formula & space group & case & measured & theory & net spin moment [μB per atom] \\
\hline
CaCoF4 & Cmmm & - & - & PBEsol+U & 0.50 \\
monoclinic BaMoO₃ & C2/m, No. 12 & lattice parameters set to BaBiO₃ values & - & DFT (PBEsol) & 0.13 \\
cubic nickel & Im3̄m, No. 229 & - & Ni (bcc, Im-3m): saturation moment per atom 0.52 μB (film under 3.5 nm thick on GaAs(001)) & RPBE & 0.58 \\
K2CuF4 & P21/c & - & - & r2SCAN meta-GGA & 0.14 \\
hexagonal PbMnS₃ & P6₃mc, No. 186 & - & - & DFT (PBE) & 0.59 \\
monoclinic MnFeB₂ & P2₁/m, No. 11 & - & MnFeB2 (alloy, Pnma): saturation moment per atom 0.6816 μB (magnetometry) & DFT (PBE) & 0.77 \\
CuO2 & Fd-3m & at 4 GPa & - & DFT (PBE) & 0.33 \\
V2S2SeTe & - & sheet & - & DFT (PBEsol) & 0.25 \\
tetragonal dimanganese arsenide & P4/nmm, No. 129 & ferromagnetic & - & PBE+rVV10L & 1.64 \\
CdMnSSe & Cm & - & - & r2SCAN meta-GGA & 0.00 \\
rhombohedral MnCoPt₆ & R3̄m, No. 166 & - & - & DFT (PBE) & 0.80 \\
orthorhombic Mn₃Co₃Al₂N₂ & Pmmm, No. 47 & - & - & DFT (PBE) & 0.14 \\